Simulation summary

At the r2SCAN+U level, Mg5Zn2NiO8 (space group P4/mmm) shows a Young's modulus of 284 GPa.
According to r2SCAN, NaLi2TaO4 (space group C2/c) has a shear modulus of 50 GPa and a Young's modulus of 123 GPa.
At the r2SCAN level, AlNi2Si3 (space group Pn-3m, cubic) shows a formation energy of -0.5 eV per atom.
At the HSE06 level, pyrochlore Lu2Ge2O7 (space group Fd-3m) shows a calculated least direct gap of 5.49 eV and a calculated band gap with spin-orbit coupling of 5.29 eV.
According to r2SCAN+rVV10, MoSn3Te3O2F16 (space group C2, monoclinic) has a shear modulus of 9 GPa and a Young's modulus of 25 GPa.
According to r2SCAN+rVV10, InPO4 (space group Imma) has a volume of 14 Å³ per atom. In experiments on InPO4 (Cmcm), the volume is 11.75 Å³/atom (diffraction).
At the r2SCAN level, SnMn6O8 (space group Fm-3m, cubic) shows a density of 5.47 g/cm³, an energy above competing phases of 107 meV/atom and a cohesive energy of 4.86 eV/atom.
According to r2SCAN+rVV10, the (001) surface of Bi4SnIn4 (space group I4/m, tetragonal) has a work function of 4.2 eV.
At the r2SCAN level, CsCu2PaSe4 (space group C2/m) shows a shear modulus of 15 GPa and a Young's modulus of 38 GPa.
At the r2SCAN level, the neutral V_Cd defect in CdKAs (space group P4/nmm, tetragonal) (Cd-rich growth conditions) shows a formation energy of 1.6 eV.
According to r2SCAN, the (001) surface of Sn2TlMg2As5 (space group C2, monoclinic) has a surface energy of 0.6 J/m².
According to HSE06, H-type La2Si2O7 has an electronic permittivity of 3.24, a lowest optical vibration at Γ of 47 cm⁻¹ and a highest vibration at Γ, with the longitudinal shift of 1068 cm⁻¹.
According to r2SCAN, Fe7Mn3B10 (space group Pccn, orthorhombic) has a density of 6.53 g/cm³, an energy above competing phases of 184 meV/atom, a cohesive energy of 5.37 eV/atom and a states at Fermi level of 0.39 per eV per atom.
According to HSE06, Ga7BN8 (space group Pmm2, orthorhombic) (spin-paired calculation) has a volume of 11 Å³ per atom.
At the r2SCAN level, the (10-1) surface of Cd8HgAg15Ge7BSe32 (space group P1, triclinic) shows a surface energy of 0.3 J/m².
According to PBEsol, RbCa8Ga9Ta2WSi6O42 (space group C2) has a density of 4.67 g/cm³ and an energy above competing phases of 26 meV/atom.
According to r2SCAN+rVV10, PtPdF8 (space group C2, monoclinic) has a bulk modulus of 49 GPa.
According to r2SCAN+rVV10, Al6TlZr6C9Sb2 (space group P-3m1, trigonal) has an elongation of the equilibrium shape of 1, a flatness of the equilibrium shape of 5.21, a share of the equilibrium shape on its main form of face of 74 %, a mean surface energy of the equilibrium shape of 0.75 J/m², a formation energy of a 5 nm particle of -0.470 eV per atom and a sphericity of the equilibrium shape of 0.59.
According to r2SCAN, Ag4Pd5Y (space group Cmmm, orthorhombic) has a bulk modulus of 129 GPa.
At the HSE06 level, Ca4Be3SeO4F12 (space group P-4m2, tetragonal) shows a calculated least direct gap of 7.44 eV.
According to HSE06, SnMg2PbO6 (space group R3, rhombohedral) has a net magnetic moment of 0.0 μB per atom.
According to r2SCAN, the (110) surface of Ba2TiTaO6 (space group Fm-3m) has a work function of 3.2 eV.
According to r2SCAN+rVV10, the (001) surface of LiRbSe (space group P4/nmm, tetragonal) has a surface energy of 0.2 J/m².
According to RPBE, Y3ThGe3 (space group R3c) (compare: mixture) has a volume in RPBE of 26.14 Å³ per atom and a formation energy in RPBE of -0.794 eV per atom.
At the r2SCAN+rVV10 level, LaB9 (space group P-3m1, trigonal) shows a bulk modulus of 163 GPa.
According to r2SCAN+rVV10, Al2BeSiO6 (space group P21/c, monoclinic) has a formation energy of -3.2 eV per atom.
According to r2SCAN, Heusler AlTaNi2 has a volume of 13 Å³ per atom.
At the r2SCAN level, the (100) surface of Ni6GeB2 (space group Immm) (no spin) shows a work function of 4.5 eV.
According to r2SCAN+rVV10, RbSbO3 (space group P6322) has a bulk modulus of 75 GPa.
At the r2SCAN+U level, V6Fe5MgO24 (space group P1, triclinic) shows a bulk modulus of 96 GPa.
At the r2SCAN level, the (11-26) surface of Cu3PtMg2 (space group R-3m, rhombohedral) shows a surface energy of 1.6 J/m².
According to r2SCAN, W4KN6 (space group Pmm2, orthorhombic) has a formation energy of -0.5 eV per atom.